We ran HSE06@PBE on Al₄CO₄ (aluminium tetraoxycarbide) [Cmc2₁] (under uniaxial strain of +1.5% in the [001] direction) and found that its calculated band gap is 5.06 eV. When Cu2HfTe3 [P21/m] is calculated with HSE12s, the calculated band gap is 0.47 eV. When PbInPt [P4/nmm] is calculated with HSE12+SOC, the calculated band gap is 0.00 eV. When ordered TiCoPdGa₀.₅Al₀.₅ [P4̄m2] (constrained to the Mn₂Co₂Pd₂GaAl lattice) is calculated with PBEsol+DMFT, the calculated band gap is 0.00 eV. When Sr2Zn4GeSi3 [P-4m2] is calculated with sX-LDA, the calculated band gap is 0.00 eV. We ran PBEsol+DMFT on Ir₇Ru [Fm3̄m] and found that its calculated band gap is 0.00 eV. We ran LC-ωPBE on Sr₂SnO₄ (distrontium stannate) [P4₂/ncm] (+3.6% biaxial strain in (001), no Poisson relaxation) and found that its calculated band gap is 9.40 eV. In the lab, unstrained Sr2SnO4 (Cmce) shows an optical gap of 4.6 eV (roughly, at an unstated temperature, by optical absorption). We ran PBEsol+DMFT on Cu₄AgPt₂Ru [R3̄m] (+1% (112̄0) biaxial strain) and found that its calculated band gap is 0.00 eV. When ordered Hf₀.₈Zr₀.₂SSe [P3m1] is calculated with HSE06+D3, the calculated band gap is 0.94 eV. We ran DFT-r2SCAN on RuWSc [Imma] and found that its calculated band gap is 0.00 eV. When ScLiTe₂ [P3̄m1] is calculated with DFT-HSE06, the calculated band gap is 1.24 eV. We ran r²SCAN+rVV10 on PtSnS₄ [C2/m] (constrained to the SnPtSe₄ lattice) and found that its calculated band gap is 1.36 eV. When BeNaAs [P6₃/mmc] (+1% (101̄0) biaxial strain) is calculated with DFT (LDA), the calculated band gap is 1.15 eV. When PdSe₅SF₂ [P1] is calculated with GW (G₀W₀@r²SCAN), the calculated band gap is 1.93 eV. When ordered CuGa₀.₅Al₀.₅O₂ [P3̄m1] (-0.8% (0001) biaxial strain) is calculated with PBE0, the calculated band gap is 3.25 eV. When unstrained CuGa0.5Al0.5O2 (alloy, R-3m) is measured, the band gap is 2.84 eV (optical absorption). We ran HSE12s on Sr3Al [P4/mmm] and found that its calculated band gap is 0.00 eV. When CuTa₆P₂ [P6̄2m] is calculated with DFT-HSE06, the calculated band gap is 0.00 eV. When InSbSSe2 [P3m1] (-0.5% uniaxial strain along [11-20]) is calculated with HSE06+D3(BJ), the calculated band gap is 0.85 eV. We ran DFT-HSE06 on CuNiLaNaAs₂ [P6̄m2] (-1.6% (0001) biaxial strain) and found that its calculated band gap is 0.00 eV. We ran MS0 on HfO₃ [Cmcm] and found that its calculated band gap is 3.97 eV. We ran AM05 on ordered Si₀.₅Sn₀.₅ [I4̄m2] and found that its calculated band gap is 0.00 eV. We ran DFT-r2SCAN on Ga₂NSb [P3m1] (at 5 GPa) and found that its calculated band gap is 0.00 eV. When SrMg2As2O8 [P-3] is calculated with DFT-PBEsol, the calculated band gap is 3.58 eV. When GeSe₂ (germanium(IV) selenide) [P2₁/c] (constrained to the SiSe₂ lattice) is calculated with GW (G₀W₀@r²SCAN), the calculated band gap is 2.78 eV. As measured, unstrained GeSe2 (amorphous) has an optical gap of 2.1 eV (298 K). We ran DFT-PBEsol on Pb₂Pd₂Sr [P4/nmm] (constrained to the SrPd₂Sn₂ lattice) and found that its calculated band gap is 0.00 eV. We ran HSE12s on C₁₆H₄Cl₄N₄ [P1̄] and found that its calculated band gap is 2.29 eV. We ran DFT-PBEsol on stannite-type ZnCu₂SiTe₄ and found that its calculated band gap is 0.17 eV. When it is measured, the band gap is 1.47 eV (tetragonal). When ZnSiPBi [Cc] is calculated with DFT-PBEsol, the calculated band gap is 0.45 eV. When ordered Cs₂CaCl₂I₀.₅Br₁.₅ [Amm2] is calculated with RS-DDH, the calculated band gap is 6.87 eV. We ran HISS on NiAu₅As [P4/mmm] (remark: doubtful: it relaxed to a cell whose proportions differ from the given one's by over 8%) and found that its calculated band gap is 0.00 eV. We ran DFT-PBEsol on PtFeMnTi [F4̄3m] (+2.25% biaxial strain in (001), no Poisson relaxation) and found that its calculated band gap is 0.00 eV. When beta-tetrathiafulvalene (C₆H₄S₄) (at 4.5 GPa) is calculated with HSE06+D3, the calculated band gap is 2.24 eV.